DFT results

| Compound | Symmetry | System | Method | Remark | Effective mass of electrons [m0] | measured |
|---|---|---|---|---|---|---|
| Sc4InN5 | I4/m | - | DFT (r2SCAN) | - | 0.52 | - |
| C2HgN2 | I-42d, No. 122 | +4.5% shear strain between [110] and [001] | optB88-vdW | - | 1.36 | - |
| okayamalite (Ca2B2SiO7) | - | -2% uniaxial strain along [100] | GLLB-SC | - | 0.57 | - |
| C4H4AlI3N2 | P-1, No. 2 | - | r2SCAN+rVV10 | doubtful | 4.54 | - |
| CsHI2 | I4/mcm, No. 140 | -1.5% uniaxial strain along [100], other dimensions held | DFT-PBEsol | - | 0.71 | - |
| ScBiS3 | R3c | -1% biaxial strain in the (0001) plane | SCAN+rVV10 | - | 0.68 | - |
| Bi2O2Se | I4/mmm | - | DFT-PBEsol | - | 0.16 | electron mass 0.17 m_e (tetragonal anti-ThCr2Si2 type, single crystal, in the basal plane, Shubnikov-de Haas) |
| Al2PAs | Pmn21 | -1.2% uniaxial strain along [010] | vdW-DF-cx | - | 0.33 | - |
| Tl2ScLuSe4 | P2/m, No. 10 | - | DFT (r2SCAN) | - | 1.07 | - |
| C2P2Te3 | Pnma, No. 62 | - | hybrid DFT (HSE06) | - | 0.33 | - |
| TlHgKCl6 | P312, No. 149 | - | TASK | - | 1.76 | - |
| Nb2Mg2O7 | C2/m, No. 12 | - | rMS-RPBEl | - | 2.09 | - |
| Al3InP4 | P-4m2, No. 115 | - | DFT (LDA) | doubtful | 0.33 | - |
| Nb2Pb3O8 | R-3m, No. 166 | - | DFT (r2SCAN) | - | 1.65 | - |
| Y2SeH4 | R-3m, No. 166 | - | DFT (r2SCAN) | - | 0.55 | - |
| C22H8NiO6S12 | P2_1/c, No. 14 | at 3 GPa | HSE06+D3(BJ) | - | 1.59 | - |